Li2O4Zn3 [#31]
functional: r²SCAN
density ρ: 4.75 g cm⁻³
energy above the convex hull of competing phases: 15 meV/atom
cohesive energy per atom: 3.85 eV per atom

FeH8Sr [#137]
functional: PBE
density ρ: 3.04 g cm⁻³
energy above the convex hull of competing phases: 28 meV/atom
cohesive energy per atom: 2.67 eV per atom

Cl6K2Pd [#128]
functional: PBE
atomic volume: 27.7 Å³/atom
lab value: Cl6K2Pd (Fm-3m): volume = 24.86 Å³/atom (diffraction)

CaC2-type BaO2
functional: r2SCAN+rVV10
E_f: -2.17 eV per atom
lab value: formation enthalpy = -629.7 kJ/mol (298 K)

K2MnO5Si [#4]
functional: r2SCAN+U
net spin moment: 0.00 μB per atom

F5LiW [#85]
functional: r2SCAN+U
atomic volume: 13.6 Å³/atom

CuF4Na [#147]
functional: r²SCAN
E_f: -2.11 eV per atom

ClPZr [#59]
functional: HSE06
calculated Eg^dir: 1.13 eV

CsCuF3 [#15], element: Cu
functional: PBEsol+U+V (U and V by linear response)
maximum local magnetic moment (PBEsol+U+V): 0.76 μB

Bi2La2O12Th3 [#139]
functional: r2SCAN+rVV10
net spin moment: 0.00 μB per atom

CrF6KMg [#160]
functional: r2SCAN+U
net spin moment: 0.00 μB per atom

K3AgAu2Bi2 [C2/m]
functional: r2SCAN+rVV10
Young's modulus: 31 GPa

BiF3Lu2O3 [#44]
functional: HSE06
calculated Eg^dir: 4.41 eV
density ρ: 9.00 g cm⁻³

BaO6Sr2W [#146]
functional: r²SCAN
atomic volume: 15.4 Å³/atom

BiPt2Sb [#187]
functional: r²SCAN
net spin moment: 0.00 μB per atom

FeO3Tb [#161]
functional: r²SCAN
remark: 4f levels left out
calculated band-gap energy: 1.98 eV

FeO6OsTi [#149]
functional: r2SCAN with spin-orbit coupling in second variation
orbital contribution μL to the moment of the most magnetic atom in r²SCAN: 0.035 μB

Ba2HfO4 [#139]
functional: r²SCAN
density ρ: 7.34 g cm⁻³
cohesive energy per atom: 6.54 eV per atom

AsCrO3 [#62]
functional: r2SCAN+U
calculated band-gap energy: 1.42 eV

Pt5SnTh [#166]
functional: PBEsol
atomic volume: 18.2 Å³/atom

C2FeLu [#38]
functional: r²SCAN
net spin moment: 0.42 μB per atom

LuO11Sr2Ta3 [#167]
functional: HSE06
net spin moment: 0.00 μB per atom

Fe2O4Ti [#12]
functional: r2SCAN+U
atomic volume: 11.1 Å³/atom
lab value: Fe2O4Ti (Fd-3m): volume = 11.14 Å³/atom (diffraction)

Be2MnNi2 [#107]
functional: r²SCAN
net spin moment: 0.00 μB per atom